First-principles data

* rhombohedral antimony, (10$\bar{1}$1) facet, 10.8 Å slab: WC (remark: doubtful) DOS within ~0.2 eV of E$_{F}$ 0.155 states/eV per atom
* CuZnO$_{2}$ in P3m1, (11$\bar{2}$0) facet, 6.4 Å slab: PBE+U work function Φ 5.83 eV
* PdNiAl$_{3}$ in P3m1, (11$\bar{2}$0) facet, 6.1 Å slab: PET-OMat-S (machine-learned potential) surface energy γ 1.41 J m⁻²
* CdTeMoO$_{6}$ in P$\bar{4}$2$_{1}$m: rev-vdW-DF2 atomic volume 14.1 A^3/atom; vs observed: volume 14.05 Å³/atom (diffraction)
* aluminum antimonide (AlSb): LDA atomic volume 28.4 A^3/atom; vs observed: volume 28.86 Å³/atom (diffraction)
* Pb$_{3}$GeI$_{8}$, ultrathin sheet: PBEsol IP 6.14 eV
* tetragonal thallium indium ditelluride in I4/mcm: PET-OMat-S (machine-learned potential) C$_{44}$ 6.20 GPa, Poisson's ratio from the Hill-averaged bulk and shear moduli 0.311, longitudinal sound velocity v$_{l}$ (polycrystalline) 2.027 km s⁻¹, transverse acoustic velocity v$_{T}$ in polycrystalline form 1.063 km s⁻¹, Θ$_{D}$ (elastic) 108.3 K; vs observed: Debye temperature 148 K (TlSe type)
* C15 ZrV$_{2}$: r2SCAN (remark: doubtful) DOS within ~0.4 eV of E$_{F}$ 1.806 states/eV per atom